First-principles data

Formula; Space group; Case; expt.; Functional; Remark; Result
monoclinic Zr4Se3Te5; Pm, no. 6; nanosheet, 1L; -; rev-vdW-DF2; -; E_f -1.0 eV atom⁻¹
monoclinic NbPd5; C2/m, no. 12; Pt(Pd) center (site 2 of 3), Pt doping level: 3.33%; -; rMS-RPBEl; -; density of states N(E) averaged over approximately EF ± 0.4 eV 0.786 states/eV per atom
trigonal Ta3W2Mo; P3m1, no. 156; -; -; r2SCAN meta-GGA; -; E_f -0.1 eV atom⁻¹
VCdI4; -; neutral Vac(Cd) center in a sheet, 36-site supercell; -; r2SCAN meta-GGA; -; "total magnetic moment per cell 16 μ_B; largest atomic spin magnetic moment 2.751 μ_B"
BaMg; P4/mmm; -; -; GGA-PBEsol; -; "D_calc 3.420 g/cm^3; mean nearest-neighbor separation 3.708 Å; closest atom–atom distance 3.708 Å"
monoclinic Y3Zn2Ga4; C2/m, no. 12; Hf(Y) center (site 2 of 2), 1 out of 9; -; GGA-PBEsol; -; density of states N(E) averaged over approximately EF ± 0.4 eV 0.479 states/eV per atom
orthorhombic GaAl2PSb2 (100); Imm2, no. 44; film 6.3 angstroms in thickness; -; MS1; doubtful: it includes the strain energy of another functional's geometry; E_surf 0.7 J/m^2
Sc5Ge3; Fmmm; -; -; GGA-PBEsol; -; density of states N(E) averaged over approximately EF ± 0.4 eV 1.080 states/eV per atom
tetragonal Ti2Co2Al; P4/mbm, no. 127; -; -; MACE-MPA-0 (machine-learned potential); without LO-TO splitting; top zone-centre optical mode 274 cm^-1
trigonal Y3RhPd2Sn3; P31m, no. 157; Bi(Sn) center, 1 out of 9; -; r2SCAN+SOC; -; density of states N(E) averaged over approximately EF ± 0.4 eV 0.440 states/eV per atom
tetragonal Ca2ScPd3As4; P-4m2, no. 115; neutral V(Pd) center (8-fold site), 40-site supercell; -; r2SCAN meta-GGA; -; "average displacement of first-nearest-neighbor atoms away from the defect site -0.018 Å; largest displacement magnitude among host-lattice atoms 0.059 Å"
orthorhombic Ag2HgGeS2Se2 (110); Fmm2, no. 42; film 14.4 angstroms in thickness; -; r2SCAN meta-GGA; -; E_surf 0.4 J/m^2
orthorhombic Rb2PdBr2ClI; Amm2, no. 38; -; -; HSE06 hybrid DFT; -; average Br nearest-neighbor distance 2.453 Å
monoclinic TaNb2Mo4W4; C2/m, no. 12; -; -; GGA-PBEsol; -; E_f -0.1 eV atom⁻¹
trigonal Rb2LiRhH6; P-3m1, no. 164; neutral V(Li) center, 60-site supercell; -; r2SCAN+rVV10; -; "total magnetic moment per cell 1 μ_B; largest atomic spin magnetic moment 0.187 μ_B"
rhombohedral ZnGeN2; R3m, no. 160; neutral V(Ge) center, 28 atoms per supercell, pure elements as reference; -; PBEsol+D3; doubtful: it includes the strain energy of another functional's geometry; defect formation energy 5.3 eV
cubic IrAsSe; P213, no. 198; -; -; MS2; -; median photon energy of the optical transitions 4.037 eV
NiAs-type NiTe; P63/mmc, no. 194; -; volume 18.45 Å³/atom (diffraction); GGA-PBEsol; -; volume 18 Å3/atom
In5NP2Sb2; R3m; -; -; HSEsol; -; calculated bandgap 0.0 eV
tetragonal SrHF; P4/nmm, no. 129; -; -; MS0; -; calculated bandgap 3.6 eV
Nb2Rh; I4/mcm; (101) surface, 10.0 Å film; -; r2SCAN meta-GGA; -; WF 4.3 eV
tetragonal InBi; I4/m, no. 87; -; -; PET-OMAD-S (machine-learned potential); -; E_f 0.0 eV atom⁻¹
triclinic Zn2SeTe; P1, no. 1; -; ZnSe0.5Te0.5 (alloy, F-43m): band gap 2.3 eV; HSE06 hybrid DFT; -; "calculated widest gap in the density of states around EF 2.047 eV; calculated energy gap between occupied and unoccupied states 2.047 eV"
K2NbSnO6; Fm-3m; -; -; r2SCAN meta-GGA; -; density of states N(E) averaged over approximately EF ± 0.4 eV 0.489 states/eV per atom
monoclinic HfS3; P21/m, no. 11; Zr(Hf) center, 1 out of 12; -; r2SCAN+D3(BJ); -; energy of substitution -0.2 eV
orthorhombic MgHN (110); Ama2, no. 40; film 7.0 angstroms in thickness; -; HISS; -; electron affinity χ 1.8 eV
BaFeAl3; Pm-3m; -; -; r2SCAN meta-GGA; -; density of states N(E) averaged over approximately EF ± 0.4 eV 0.363 states/eV per atom
monoclinic Hf5CrN6; P2/m, no. 10; -; -; GGA-PBEsol; -; "density of states N(E) averaged over approximately EF ± 0.4 eV 0.347 states/eV per atom; spin polarization ratio near the Fermi energy -4.92 %; largest atomic spin magnetic moment 1.767 μ_B"
SbSe2; -; Bi(Sb) center in a sheet, 1 out of 12; -; r2SCAN meta-GGA; -; calculated energy gap between occupied and unoccupied states 0.000 eV
rhombohedral Y8GaSe4S3; R-3m, no. 166; -; -; HSE06 hybrid DFT; -; "density of states N(E) averaged over approximately EF ± 0.4 eV 0.286 states/eV per atom; polycrystalline shear modulus in the Voigt-Reuss-Hill approximation 51.64 GPa; polycrystalline Young's modulus (Hill) 127.9 GPa; elastic constant C11 147.5 GPa; elastic constant C12 41.29 GPa; elastic constant C13 56.48 GPa"
cubic TaPtCu4; F-43m, no. 216; Ni(Cu) center, Ni doping level: 25%; -; r2SCAN-L; doubtful: the average over energy may be far from the value at the Fermi level itself, and can even change the other way; density of states N(E) averaged over approximately EF ± 0.4 eV 0.486 states/eV per atom
Co2Ag2CuRu; C2/m; -; -; r2SCAN+rVV10; -; calculated bandgap 0.0 eV